First-principles data

rhombohedral aluminium carbide (R-3m, #166)
functional: DFT-LDA
computed band gap: 1.33 eV
expt.: band gap 2.0 eV (approximate value)

Nd2CuO4 (I4/mmm), -0.75% biaxial strain in the (001) plane
functional: CHGNet 0.3.0 (machine-learned potential)
energy relative to the unstrained cell: 1.401 meV/atom
mean in-plane stress, positive in tension: -2.242 GPa

cesium manganese trichloride (R-3m, #166), +3% uniaxial deformation along [1-100]
functional: r²SCAN
remark: not the ground state
magnetic moment: 1.00 μB/atom

magnesium metasilicate (R3c, #161), +3% uniaxial deformation along [0001]
functional: GGA-PBE
lattice constant a: 4.856 Å
lattice constant c: 12.95 Å
density: 3.784 g/cm³
mean distance to the nearest neighbour: 1.819 Å
shortest distance from Mg to its first shell of neighbours: 2.019 Å
longest distance from Mg to its first shell of neighbours: 2.123 Å
expt.: unstrained MgSiO3 (enstatite, Pbca): density 3.209 g/cm³ (298 K, specific gravity)

GeBiSb3Te7 (P3m1, #156)
functional: r2SCAN+rVV10
volume: 32.2 Å³/atom

Zn3P2O8 (C2/c, #15), +1.2% uniaxial deformation along [001]
functional: GGA-PBE
remark: doubtful
hole mass (harmonic mean over directions): 3.402 m_e

hexagonal caesium cadmium bromide, applied [11-20]–[1-100] shear of +5.4%
functional: GGA-PBEsol
remark: without LO-TO splitting
highest zone-center phonon: 184 cm-1

R8 germanium (R-3, #148), +2.4% isotropic strain within the (0001) plane
functional: MACE-MPA-0 (machine-learned potential)
volume: 22.1 Å³/atom
expt.: unstrained Ge (Fd-3m): volume 22.63 Å³/atom (298 K, diffraction)

Au2SrAs2 (P4/nmm, #129)
functional: revPBE
density of states within about 0.2 eV of the Fermi level: 0.360 states/eV per atom

SrAl2HfO6 (P4/mmm)
functional: GGA-PBEsol
computed smallest direct gap: 2.723 eV

silver orthoborate (R32, #155)
functional: r2SCAN+rVV10
remark: doubtful: the average over energy may be far from the value at the Fermi level itself, and can even change the other way
density of states within about 0.2 eV of the Fermi level: 0.206 states/eV per atom

ordered Ga0.5Al0.5N (P3m1, #156), +2% strain along the [11-20] axis, no transverse cell relaxation
functional: GGA-PBEsol
remark: without LO-TO splitting
highest zone-center phonon: 686 cm-1